Calculated properties

Task: estimate the DFT (r2SCAN) result for V3Fe4Ga intermetallic (space group Pmmm, orthorhombic) (remark: doubtful).
Answer: ΔHf -0.06 eV/atom

Q: What does TPSS give for RuCu3Ga5 intermetallic (space group I-4m2, tetragonal) (at 10 GPa) (remark: doubtful)?
A: The density of states N(E) averaged over approximately EF ± 0.2 eV is 0.407 states/eV per atom.

Task: estimate the r2SCAN+rVV10 result for C7H5Bi (space group Pc, monoclinic).
Answer: volume 11.7 A^3/atom

Q: What does PET-OMAD-S (machine-learned potential) give for BaCaGeS4 (space group P21/m, monoclinic)?
A: The volume is 24.7 A^3/atom.

Q: What does MS-B86bl give for Mn2Pd3 intermetallic (space group I4/mmm, tetragonal) (spins parallel)?
A: The density of states N(E) averaged over approximately EF ± 0.4 eV is 0.447 states/eV per atom, the spin polarisation near the Fermi level is -16.44 % and the highest spin moment of any atom is 4.045 μB.
Experiment gives Mn2Pd3 (phase not stated) an ordered moment of 4.3 μB (for Mn, neutron diffraction).

Q: What does SevenNet-0+D3(BJ) (machine-learned potential) give for CH4N2S (thiocarbamide) (space group P4/nmm, tetragonal)?
A: The Hill shear modulus is 11.69 GPa, the Young's modulus (Voigt–Reuss–Hill average) is 30.22 GPa, the C11 is 35.35 GPa, the C12 is 10.57 GPa, the C13 is 19.74 GPa and the C33 is 61.08 GPa.

Q: What does DFT-LDA give for C6H2Cl2N2O (space group P212121, orthorhombic) (remark: doubtful)?
A: The direction-averaged hole mass mh (harmonic mean) is 7.027 m₀.

Task: estimate the DFT (PBEsol) result for Cu4ZnCdSi2S4Se4 (space group P1) (+0.5% uniaxial strain along [010]).
Answer: direction-averaged hole mass mh (harmonic mean) 0.348 m₀, strain-induced change in total energy 0.114 meV/atom and axial stress under uniaxial loading (tensile positive) 0.419 GPa

Q: What does SevenNet-l3i5 (machine-learned potential) give for CoPtPdNi5 (space group P4/mmm) (-1% uniaxial strain along [110])?
A: The strain-induced change in total energy is 0.665 meV/atom and the axial stress under uniaxial loading (tensile positive) is -1.750 GPa.

Q: What does HSE06+D3 give for C14H8Hg2I4S6 (space group P-1, triclinic)?
A: The calculated bandgap energy is 2.67 eV.

Q: What does PBE0 give for CaSbO3 (space group R-3, rhombohedral) (+4.5% shear strain between [11-20] and [0001])?
A: The strong-absorption onset (α = 10 μm⁻¹) is 3.820 eV, the optical reflectivity at a wavelength of 589 nm is 13.85 %, the n(589 nm) is 2.186, the optical constant k at λ = 589 nm is 0.000, the n(193 nm) is 2.444 and the optical constant k at λ = 193 nm is 0.613.

Task: estimate the PBEsol+DMFT result for V4Fe5Ge (space group P4/mmm).
Answer: highest long-lived on-site d-electron moment in the paramagnetic (PM) phase 0.794 μB, highest instantaneous on-site magnetic moment of the d electrons 1.877 μB and quasiparticle mass renormalization 1.850

Task: estimate the DFT (PBEsol) result for SrCd3Al2 intermetallic (space group P6/mmm, hexagonal) (remark: without LO-TO splitting).
Answer: highest optical phonon frequency at Γ 276 cm-1

Q: What does HLE17 give for the hafnium niobium phosphide HfNb2P (space group Cmcm, orthorhombic)?
A: The density of states N(E) averaged over approximately EF ± 0.2 eV is 0.503 states/eV per atom.

Q: What does PET-OMat-S (machine-learned potential) give for Ba4Pd4Li3AuZn4 (space group R3m)?
A: The volume is 25.2 A^3/atom.

Task: estimate the HSE06+D3(BJ) result for C2H9N4O4As (space group Cc, monoclinic) (at 1 GPa).
Answer: calculated minimum direct band gap 6.433 eV

Q: What does vdW-DF2 give for Y3SbO6 (space group R-3)?
A: The calculated bandgap energy is 2.41 eV.

Task: estimate the PET-OMat-S (machine-learned potential) result for WBO4 (space group I-4, tetragonal) (remark: doubtful: it relaxed to a cell whose proportions differ from the given one's by over 8%).
Answer: B0 20 GPa

Q: What does HSE03 give for Rh6ZnPt intermetallic (space group Cmmm, orthorhombic)?
A: The calculated bandgap energy is 0.00 eV.

Task: estimate the DFT (r2SCAN) result for Mg3CdN2O (space group P4/mmm).
Answer: C44 39.47 GPa, Poisson's ratio (Voigt–Reuss–Hill average) 0.283, polycrystalline longitudinal sound velocity 6.704 km s⁻¹, shear sound speed (polycrystalline) 3.688 km s⁻¹ and Debye characteristic temperature from elastic data 537.3 K

Q: What does DFT (PBEsol) give for CdPbTeO6 (space group P312, trigonal)?
A: The volume is 12.9 A^3/atom.

Q: What does HSEsol give for the vanadium tin sulfide VSn4S10 (space group P-3m1, trigonal) (on the lattice of VSn4Se10)?
A: The net magnetization is 0.07 μ_B/atom.

Q: What does PBE0 give for La2O3 (lanthanum sesquioxide) (space group Pnma, orthorhombic)?
A: The calculated bandgap energy is 4.57 eV.
Experimentally, La2O3 (P-3m1) has a band gap of 5.5 eV.

Task: estimate the DFT (r2SCAN) result for GaAl4Sb2As3 (space group I-4m2, tetragonal).
Answer: volume 25.3 A^3/atom

Q: What does hybrid DFT (HSE06) give for CdBH5 (space group C2/c, monoclinic) (on the lattice of ZnBH5)?
A: The calculated minimum direct band gap is 4.155 eV and the direction-averaged hole mass mh (harmonic mean) is 0.780 m₀.

Q: What does PET-OMAD-S (machine-learned potential) give for the barium indium oxide Ba3In2O6 (space group I4/mmm, tetragonal)?
A: The volume is 17.2 A^3/atom.
In experiments on Ba3In2O6 (I4/mmm), the volume is 17.33 Å³/atom (diffraction).

Q: What does DFT (PBEsol) give for CsScMnBr6 (space group P312)?
A: The net magnetization is 0.56 μ_B/atom.

Q: What does hybrid DFT (HSE06) give for cubic KCdF3 (space group Pm-3m)?
A: The calculated minimum direct band gap is 6.848 eV and the median optical transition energy E_med is 16.26 eV.

Q: What does BEEF-vdW give for RhCo3Ag3Au intermetallic (space group P-4m2, tetragonal) (remark: doubtful: it includes the strain energy of another functional's geometry)?
A: The ΔHf is 0.39 eV/atom.

Task: estimate the rSCAN result for RhAl2 (space group Fm-3m).
Answer: ΔHf -0.73 eV/atom

Q: What does DFT (r2SCAN) give for the lanthanum aluminum hydride LaAlH6 (space group R-3m, rhombohedral)?
A: The B0 is 61 GPa.

Task: estimate the r2SCAN+rVV10 result for the scandium indium selenide Sc2InSe (space group R3m, rhombohedral).
Answer: density of states N(E) averaged over approximately EF ± 0.2 eV 0.614 states/eV per atom and avg. Fermi velocity vF 3.527 10⁵ m/s